Simulation summary

When ordered KCl0.25Br0.75 (Cmmm) is calculated with PET-MAD-S 1.6 (machine-learned potential), the volume is 30 Å³ per atom.
When HfP2S6 (Fdd2) (+1% equibiaxial strain in (001)) is calculated with r2SCAN meta-GGA (remark: doubtful), the mean electron effective mass is 1.76 electron masses.
When ordered GeS0.25Se0.5Te0.25 (Pm) (under uniaxial strain of +1.5% in the [100] direction) is calculated with r2SCAN+rVV10, the volume is 24 Å³ per atom.
When Pt3FeMn2 (Pmmm) is calculated with DFT (PBEsol) (remark: not the ground state; doubtful), the density of states within about 0.2 eV of the Fermi level is 0.937 states/eV per atom, the spin polarisation near the Fermi level is -15.53 % and the largest spin moment on one atom is 3.557 μB.
We ran r2SCAN meta-GGA on WGe2 (tungsten digermanide) (I4/mmm) (under uniaxial strain of +0.75% in the [001] direction) and found that its density of states within about 0.2 eV of the Fermi level is 0.237 states/eV per atom and its mean Fermi velocity is 4.763 10⁵ m/s.
When ordered Ga0.5Al0.5Sb (Cm) is calculated with HSE06@PBE, the calculated smallest direct gap is 1.349 eV.
In the lab, Zr3N4 (phase not stated) shows a refractive index of 3.2. We ran DFT (PBEsol) on Zr3N4 (trizirconium tetranitride) (I-43d) and found that its lowest optical phonon at the zone centre (negative if imaginary) is 59.64 cm⁻¹, its mean electronic relative permittivity is 7.373, its long-wavelength refractive index (mean over directions) is 2.715 and its birefringence (extraordinary less ordinary index) is 0.000.
In the lab, SnO2 (P42/mnm) shows a volume of 11.92 Å³/atom (diffraction). We ran DFT (PBEsol) on SnO2 (stannic oxide) (P4_2/nmc) and found that its volume is 11 Å³ per atom.
We ran r2SCAN meta-GGA on TiMo2ReTe8 (Pmm2) and found that its calculated band gap is 0.0 eV.
When high cristobalite (silicon dioxide) (under uniaxial strain of -2.4% in the [001] direction) is calculated with DFT (PBE) (remark: doubtful), the hole mass (harmonic mean over directions) is 1.384 m_e.
When InSc3O6 (Cm) is calculated with DFT (PBEsol), the calculated band gap is 3.3 eV.
We ran r2SCAN meta-GGA on AgKBr2 (P-3m1) (pressurized to 1 GPa) and found that its change in volume is -3.303 %.
We ran DFT (PBE) on Cu2GeP2Cl2 (Fmm2) and found that its lattice constant a is 6.463 Å, its lattice constant b is 7.196 Å, its lattice constant c is 12.76 Å, its density is 3.723 g/cm³ and its mean distance to the nearest neighbour is 2.322 Å.
We ran DFT (PBEsol) on ordered In0.8Ga0.2As0.2Sb0.8 (Cm) and found that its formation energy is -0.1 eV per atom.
We ran DFT (PBE) on BiCr2 (I4/mmm) (remark: doubtful) and found that its density of states within about 0.2 eV of the Fermi level is 1.157 states/eV per atom and its mean Fermi velocity is 3.096 10⁵ m/s.
As measured, Ge (Fd-3m) at ambient pressure has a volume of 22.64 Å³/atom (298 K, diffraction). When germanium-IV (pressurized to 2.5 GPa) is calculated with PET-MAD-S 1.6 (machine-learned potential), the volume is 20 Å³ per atom.
When CdBeO2 (P3m1) is calculated with DFT (PBE), the density is 5.603 g/cm³, the mean distance to the nearest neighbour is 1.787 Å, the lattice constant a is 3.091 Å, the lattice constant c is 5.497 Å and the mean distance from the Cd site to its 4 nearest neighbours is 2.168 Å.
When Al2Sc5P7 (C2/m) (-1% equibiaxial strain in (010)) is calculated with r2SCAN meta-GGA, the density of states within about 0.4 eV of the Fermi level is 0.111 states/eV per atom, the energy relative to the unstrained cell is 2.965 meV/atom and the mean in-plane stress, positive in tension is -2.555 GPa.
When ZnCdSeTe (Pmm2) (+2% uniaxial strain along [010], other dimensions held) is calculated with PET-OMat-S (machine-learned potential), the energy relative to the unstrained cell is 2.659 meV/atom and the uniaxial stress, positive in tension is 1.407 GPa.
We ran DFT-LDA on hexagonal gadolinium(III) chloride ([0001] axis strained by +2%, remaining dimensions unchanged) and found that its largest spin moment on one atom is 6.934 μB.
We ran DFT (PBE) on InGa3N4 (P3m1) and found that its lattice constant a is 3.305 Å, its lattice constant c is 21.67 Å, its density is 6.158 g/cm³ and its mean distance to the nearest neighbour is 1.985 Å.
Experimentally, MnPd (Pm-3m) has a volume of 15.63 Å³/atom (diffraction). When B2 MnPd is calculated with PET-OMat-S (machine-learned potential) (remark: not the ground state), the volume is 15 Å³ per atom.
When In2PI (P3m1) is calculated with PBEsol+D3(BJ), the density of states within about 0.4 eV of the Fermi level is 0.203 states/eV per atom.
When Hf2NiCu (Amm2) (-0.8% biaxial strain in the (010) plane) is calculated with DFT (PBEsol), the lattice constant a is 4.033 Å, the lattice constant b is 3.257 Å, the lattice constant c is 9.736 Å, the density is 12.44 g/cm³, the mean distance to the nearest neighbour is 2.601 Å and the shortest distance from Hf to its first shell of neighbours is 2.666 Å.
When VZrHf2O8 (Pmm2) is calculated with WC (remark: doubtful: it includes the strain energy of another functional's geometry), the formation energy is -3.2 eV per atom.
We ran DFT (PBE) on CoPdOSe (R3m) and found that its density of states within about 0.2 eV of the Fermi level is 0.689 states/eV per atom and its mean Fermi velocity is 1.954 10⁵ m/s.
We ran revPBE on TiCoPtAl (Pmmm) and found that its formation energy is -0.7 eV per atom.
When Al4P3N (P-43m) is calculated with GFN1-xTB (tight binding), the bulk modulus is 74 GPa.
When Al3YIn2N6 (Cm) (+0.5% equibiaxial strain in (001)) is calculated with DFT (PBEsol), the hole mass (harmonic mean over directions) is 1.374 m_e, the energy relative to the unstrained cell is 0.478 meV/atom and the mean in-plane stress, positive in tension is 1.264 GPa.
We ran RPBE on W3Nb2C2N3 (P-6m2) (under biaxial strain of +2% in the (0001) plane, other dimensions fixed) and found that its density of states within about 0.2 eV of the Fermi level is 0.268 states/eV per atom.
When ordered Mg0.5Cd0.5SnO2 (Amm2) is calculated with DFT (PBE), the formation energy is -1.4 eV per atom.
We ran HSE06@PBE on Zn4SSe3 (Cm) (Cm order with 46% unlike pairs) and found that its calculated band gap is 2.5 eV.